DFT results

Calculations on ordered ZnTe0.5Se0.5 in I-42d with HSE06+D3 yield a net moment of 0.00 μB/atom.
With r²SCAN+rVV10, we obtain for Hg2Ba3O in Cmcm an energy of formation of -1.27 eV/atom.
With r²SCAN+rVV10, we obtain for VSe2 in P63/mmc (anion: Se) an energy of hydrolysis to H2Se of -0.13 eV per H₂O.
Calculations on spinel ZnGa2O4 in Fd-3m with r²SCAN+U yield a shear modulus of 87 GPa and a Young's modulus of 228 GPa. Measurements on ZnGa2O4 (Fd-3m) find a Young's modulus of 227 GPa (polycrystal).